Formula & Space group & Method & Calculated band gap [eV] & experiment \\
\hline
Ru1 Sc2 Zr1 & No. 225 & r²SCAN & 0.00 & - \\
Sr3 Te5 W1 & No. 47 & r²SCAN & 0.00 & - \\
CaGd2O4 & Fd-3m & HSE06 & 5.36 & - \\
C1 Cr1 Ti3 & No. 129 & r²SCAN & 0.00 & - \\
Ga2TeSe & R3m & DD-RSH-CAM with spin-orbit coupling & 1.41 & GaTe0.5Se0.5 (alloy, monoclinic, C2/m): band gap = 1.8 eV (nanostructure, photoluminescence) \\
Mo2SiO5 & C2 & r²SCAN & 0.00 & - \\
Ba3 O5 Zr1 & No. 13 & r²SCAN & 3.98 & - \\
H6 Na2 Ni1 & No. 225 & HSE06 & 4.11 & - \\
N5 O1 W4 & No. 8 & HSE06 & 0.47 & - \\
Fr4RaSr2CaBi4 & Pmn21 & r²SCAN+rVV10 & 1.01 & - \\
Pt4 Sb4 Zr3 & No. 215 & HSE06 & 1.58 & - \\
Ba1 C2 & No. 166 & r²SCAN & 1.79 & - \\
Be3P2 & I41/acd & HSE06 & 1.49 & - \\
Al2 Ir1 O6 & No. 163 & HSE06 & 1.28 & - \\
ZrMoO4 & P-1 & r²SCAN & 0.36 & - \\
Rh2GaB & P-3m1 & r²SCAN & 0.00 & - \\